Computed values

cubic Ba<sub>2</sub>SnTiO<sub>6</sub> (space group Fm-3m) / PBE / lowest zone-center optical phonon frequency (negative if imaginary): 113.9 cm^-1 / average high-frequency dielectric constant: 5.334 / directionally averaged long-wavelength refractive index: 2.310 / refractive index difference n<sub>e</sub> − n<sub>o</sub>: 0.000
NaLiMo2O4 (space group C2/m), +1.6% biaxial strain in the (100) plane / LDA / mean density of states in a window of roughly ±0.2 eV centred on E<sub>F</sub>: 0.120 states/eV per atom
Ga5P3As2 (space group R3m) / CHGNet 0.3.0 (machine-learned potential) / volume: 22 Å³ per atom
monoclinic WMo<sub>3</sub>S<sub>6</sub>Se<sub>2</sub> (space group Pm) / r²SCAN / reciprocal of the direction-averaged inverse hole effective mass: 0.725 m0
rhombohedral LaYAlScO<sub>6</sub> (space group R3) / HSE06 / theoretical bandgap: 5.6 eV
monoclinic PtReTe<sub>4</sub> (space group P2/m) / rev-vdW-DF2 / magnetization M: 0.1 Bohr magnetons per atom
NbP (space group P-6m2), -1.5% biaxial strain in the (0001) plane / PBEsol / strain component in the direction normal to (0001): 1.144 %
rhombohedral KBaI<sub>3</sub> (space group R-3) / PET-OMat-S+D3(BJ) (machine-learned potential) / volume: 51 Å³ per atom
GaN, sheet / HSE06@PBE / theoretical bandgap: 3.4 eV
rhombohedral Nb<sub>2</sub>CGe (space group R-3m) / PBE / mean density of states in a window of roughly ±0.2 eV centred on E<sub>F</sub>: 0.622 states/eV per atom / mean carrier speed at the Fermi energy: 5.118 10⁵ m/s
MgCd2SSe2 (space group P-3m1), on the lattice of MgPb2SSe2 / PBE / lowest zone-center optical phonon frequency (negative if imaginary): -114.2 cm^-1
CuGeO2 (space group P4/nmm), on the lattice of SnGeO2 / r²SCAN / mean density of states in a window of roughly ±0.2 eV centred on E<sub>F</sub>: 0.241 states/eV per atom
trigonal Ag₂WTiS₄ (space group P3m1), pressure: 1 GPa / PBE / volume: 18 Å³ per atom
cubic Li<sub>3</sub>As (space group Fm-3m) / PBE / lowest zone-center optical phonon frequency (negative if imaginary): 180.2 cm^-1
zinc-blende ScN (space group F-43m) / rSCAN (remark: without LO-TO splitting) / top zone-centre optical mode: 501 cm^-1 [lab value: ScN (Fm-3m): highest zone-centre phonon = 340.7 cm⁻¹ (film, spectroscopic ellipsometry)]
thallium cesium scandium fluoride Tl₂CsScF₆ (space group #87) / PET-MAD-S 1.6+D3(BJ) (machine-learned potential) / ΔH<sub>f</sub>: -3.1 eV/atom
zinc-blende GaP (space group F-43m) / HSE06@PBE / theoretical bandgap: 2.2 eV [lab value: band gap = 2.2 eV (surface-barrier photoresponse)]
WMo₂ReS₈ (space group Pmm2), -1.2% uniaxial strain parallel to [010] / GFN1-xTB (tight binding) (remark: doubtful: it relaxed to a cell whose proportions differ from the given one's by over 8%) / theoretical bandgap: 0.0 eV
orthorhombic PdS<sub>2</sub> (space group Pbca), ε_[001] = -1%, uniaxial / PBE+D3(BJ) / volume: 18 Å³ per atom [lab value: unstrained PdS2 (Pbca): volume = 18.99 Å³/atom (diffraction)]
rhombohedral KLiTa<sub>2</sub>O<sub>6</sub> (space group R3) / PBEsol / a: 5.542 Å / c: 13.89 Å / density: 6.795 g/cm^3 / mean nearest-neighbor separation: 2.018 Å / min. Ta–1NN distance: 1.919 Å / maximum first-shell bond length around tantalum: 2.071 Å
tetragonal Ga<sub>4</sub>AlPAs<sub>4</sub> (space group I-4m2) / PBE+D3(BJ) / average electron effective mass: 0.07 m0
Cd2SSe (space group P-6m2), +2.4% biaxial strain in the (0001) plane, other dimensions held / PBEsol (remark: without LO-TO splitting) / top zone-centre optical mode: 195 cm^-1
4H-SiC (space group P63mc), +2.4% biaxial strain in the (0001) plane / PET-MAD-S 1.6 (machine-learned potential) / volume: 11 Å³ per atom [lab value: unstrained SiC (R3m): volume = 10.33 Å³/atom (diffraction)]
trigonal NbMoN<sub>2</sub> (space group P-3m1), +2% (0001) biaxial strain, out-of-plane dimension fixed / PET-MAD-S 1.6 (machine-learned potential) / strain energy E<sub>s</sub>: 16.52 meV atom⁻¹ / mean in-plane stress σ<sub>∥</sub> (positive = tensile): 12.35 GPa
ZrSiO4 (space group P2) / MACE-MPA-0 (machine-learned potential) / volume: 17 Å³ per atom [lab value: ZrSiO4 (I41/amd): volume = 10.95 Å³/atom (diffraction)]
GeSnO2 (space group P4mm) / LDA+U / average electron effective mass: 0.26 m0
monoclinic CuFeI<sub>4</sub> (space group Cm) / rev-vdW-DF2 / volume: 30 Å³ per atom
Ta3Ru3P2 (space group Pm) / PBEsol / density: 12.59 g/cm^3 / mean nearest-neighbor separation: 2.438 Å / a: 4.656 Å / lattice parameter b: 3.440 Å / c: 7.496 Å / lattice parameter β (conventional cell): 93.88 deg
monoclinic Cu<sub>4</sub>In<sub>3</sub>GaO<sub>8</sub> (space group P2/m), ε_[100] = +3%, uniaxial / r²SCAN / theoretical minimum direct energy gap: 0.816 eV
YSc4In2N7 (space group R3m), -2% biaxial strain in the (11-20) plane / PBEsol / strain component in the direction normal to (11-20): 1.189 %
tetragonal Sb<sub>4</sub>AlP<sub>2</sub>As<sub>3</sub> (space group I-4m2) / r²SCAN / volume: 28 Å³ per atom
α-Zr, [0001]–[1-100] shear strain: +2.25% / PBE / mean density of states in a window of roughly ±0.2 eV centred on E<sub>F</sub>: 1.029 states/eV per atom / mean carrier speed at the Fermi energy: 3.198 10⁵ m/s / strain energy E<sub>s</sub>: 0.935 meV atom⁻¹ / shear stress τ: 0.580 GPa